{"compound": "Ge4SSe3", "space_group": "#6", "method": "r²SCAN+rVV10", "volume [Å³ per atom]": 23.0}
{"compound": "NbO6Pb2Tl", "space_group": "#38", "method": "DFT (PBE)", "mean electron effective mass [electron masses]": 0.55}
{"compound": "1T-WS2", "space_group": "P-3m1", "method": "DFT-LDA", "remark": "doubtful: it includes the strain energy of another functional's geometry", "energy relative to the R3m structure [meV/atom]": 298.6}
{"compound": "Cd2MgTe4Zn", "space_group": "#156", "method": "DFT (PBEsol)", "remark": "without LO-TO splitting", "highest zone-center phonon frequency [cm⁻¹]": 266}
{"compound": "Al4AsP2Sb", "space_group": "#25", "system": "uniaxially strained by +2% along [010]", "method": "SevenNet-l3i5 (machine-learned potential)", "energy relative to the unstrained cell [meV/atom]": 2.475, "uniaxial stress, positive in tension [GPa]": 1.678}
{"compound": "InAl3O6", "space_group": "R-3", "system": "R-3 order with 50% unlike pairs", "method": "DFT (PBE)", "volume [Å³ per atom]": 9.8}
{"compound": "ClHfISb2Zr", "system": "2D sheet", "method": "r2SCAN meta-GGA", "work function [eV]": 4.65}
{"compound": "CaHf2S6W2", "space_group": "#123", "system": "with the lattice vectors of BaHf2W2S6", "method": "revPBE", "theoretical band gap [eV]": 0.00}
{"compound": "CoGd2MnPb2", "space_group": "#115", "method": "MACE-MPA-0 (machine-learned potential)", "elastic constant C44 [GPa]": 9.06}
{"compound": "O6Pb2SnZr", "space_group": "#225", "method": "HSE06@PBE", "theoretical smallest direct gap [eV]": 3.675}
{"compound": "MnTiO3", "space_group": "R3c", "system": "-2.25% biaxial strain in the (0001) plane", "experiment": "unstrained MnTiO3 (R3c): ordered moment 3.9 μB (for Mn, at 2 K, by neutron diffraction)", "method": "DFT (PBEsol)", "largest spin moment on one atom [μB]": 3.940, "energy relative to the unstrained cell [meV/atom]": 10.14, "mean in-plane stress, positive in tension [GPa]": -6.481}
{"compound": "NbTiSi2", "space_group": "Cmmm", "system": "on the lattice of HfTiSi2", "method": "r2SCAN meta-GGA", "density of states within about 0.2 eV of the Fermi level [states/eV per atom]": 0.585}
{"compound": "Bi2Hf4KNaO12", "space_group": "#25", "system": "-0.5% isotropic strain within the (100) plane", "method": "SevenNet-l3i5 (machine-learned potential)", "energy relative to the unstrained cell [meV/atom]": 0.542, "mean in-plane stress, positive in tension [GPa]": -1.221}
{"compound": "AlIn3PSb3", "space_group": "#160", "method": "r2SCAN meta-GGA", "theoretical smallest direct gap [eV]": 0.529}
{"compound": "AsIn3P2", "space_group": "#119", "method": "GFN1-xTB (tight binding)", "volume [Å³ per atom]": 27.0}
{"compound": "GaIn2Sb3", "space_group": "#119", "method": "DFT-LDA", "shear modulus (Hill average) [GPa]": 24.83, "Young's modulus (Hill average) [GPa]": 63.71, "elastic constant C11 [GPa]": 85.36, "elastic constant C12 [GPa]": 23.43, "elastic constant C13 [GPa]": 37.52, "elastic constant C33 [GPa]": 72.39}
{"compound": "GePt2Si", "space_group": "#11", "method": "MS2", "remark": "doubtful: it includes the strain energy of another functional's geometry", "formation energy [eV per atom]": -0.53}
{"compound": "post-perovskite Ga2O3", "method": "SevenNet-0 (machine-learned potential)", "energy relative to the C2/m structure [meV/atom]": 257.1}
{"compound": "CsGaOSe", "space_group": "#25", "system": "at 4 gigapascals", "method": "DFT (PBEsol)", "volume [Å³ per atom]": 22.9}
{"compound": "KMgSb", "space_group": "#129", "system": "biaxially strained by -4.5% in the (110) plane, cell otherwise fixed", "method": "DFT-LDA", "remark": "without LO-TO splitting", "highest zone-center phonon frequency [cm⁻¹]": 291}
{"compound": "Cu2Co3Ni3", "space_group": "R-3m", "method": "EAM (force field)", "lowest optical phonon at the zone centre (negative if imaginary) [cm⁻¹]": 94.43}
{"compound": "GeN8Si5", "space_group": "#6", "system": "-1.5% isotropic strain within the (001) plane", "method": "PET-MAD-S 1.6 (machine-learned potential)", "energy relative to the unstrained cell [meV/atom]": 6.732, "mean in-plane stress, positive in tension [GPa]": -6.870}
{"compound": "HfZrN2F2", "space_group": "P-4m2", "method": "DFT (PBEsol)", "lattice constant a [Å]": 3.625, "lattice constant c [Å]": 5.129, "density [g/cm³]": 8.271, "mean distance to the nearest neighbour [Å]": 2.213, "shortest distance from N to its first shell of neighbours [Å]": 2.219, "longest distance from N to its first shell of neighbours [Å]": 2.222}
{"compound": "Pb7S5Te2", "space_group": "#12", "method": "PET-OMat-S (machine-learned potential)", "lowest optical phonon at the zone centre (negative if imaginary) [cm⁻¹]": -32.48}
{"compound": "Au3Pd", "space_group": "#12", "system": "+2.4% isotropic strain within the (100) plane", "method": "SevenNet-l3i5 (machine-learned potential)", "volume [Å³ per atom]": 17.7}
{"compound": "CuO2Sn", "system": "2D sheet", "method": "DFT (PBE)", "remark": "doubtful", "density of states within about 0.2 eV of the Fermi level [states/eV per atom]": 0.245}
{"compound": "Al2SSe", "space_group": "#186", "method": "PBE+D3(BJ)", "hole mass (harmonic mean over directions) [m_e]": 0.516, "shear modulus (Hill average) [GPa]": 19.53, "Young's modulus (Hill average) [GPa]": 48.86, "elastic constant C11 [GPa]": 101.9, "elastic constant C12 [GPa]": 27.06}
{"compound": "Bi2OSe2", "space_group": "P4/nmm", "method": "r²SCAN+D3(BJ)", "theoretical band gap [eV]": 0.97}
{"compound": "MoS4W", "system": "2D sheet", "method": "DFT (PBE)", "remark": "without LO-TO splitting", "highest zone-center phonon frequency [cm⁻¹]": 447}
{"compound": "C3CrNbTa", "space_group": "#38", "system": "ferromagnetic configuration", "method": "r2SCAN meta-GGA", "largest spin moment on one atom [μB]": 2.385}
{"compound": "Hg2SeTe", "space_group": "#38", "method": "DFT (PBE)", "formation energy [eV per atom]": -0.02}
{"compound": "O5Rb2Sn2", "space_group": "#123", "method": "SevenNet-l3i5 (machine-learned potential)", "remark": "without LO-TO splitting", "highest zone-center phonon frequency [cm⁻¹]": 676}